At the r2SCAN level, Ca2HfO4 (Pbam) shows a bulk modulus of 136 GPa.

According to r²SCAN+DMFT at 600 K with J = 0.57 eV and a fixed double counting, Pt3Cr3Ti2 (Pmmm, no. 47) (j: 0.57, double counting: fixed, bands: r2scan, kelvin: 600) has a magnetic ions' share of the states at the poorer edge of the gap by DMFT, taken as 0 if there is no gap or a wide band sets it of 0.00 %.

According to r2SCAN, Heusler MnCo2Si has a volume of 11 Å³ per atom. As measured, it has a volume of 11.09 Å³/atom (diffraction).

According to r²SCAN+rVV10, BaSc2Se4O12 (P-1, no. 2) has a net magnetic moment of 0.0 μB per atom.

At the PBEsol+DMFT at 600 K with a fixed double counting, paramagnetic level, Mn5Co6Al (Cmmm) shows a paramagnet's gap by DMFT of 0.0 eV, a largest instantaneous local moment along one axis by DMFT of 3.46 μB and a paramagnet's largest lasting local moment along one axis by DMFT of 3.23 μB.

According to r²SCAN+rVV10, In2Cd3S6 (R3, no. 146) has a bulk modulus of 37 GPa.

According to r2SCAN, the (111) surface of MnGaGe (P4/nmm) has a work function of 4.3 eV.

According to r²SCAN+DMFT at 600 K with a fixed double counting, paramagnetic, Zn10Co2Y (Fmmm, no. 69) has a paramagnet's gap by DMFT of 0.0 eV.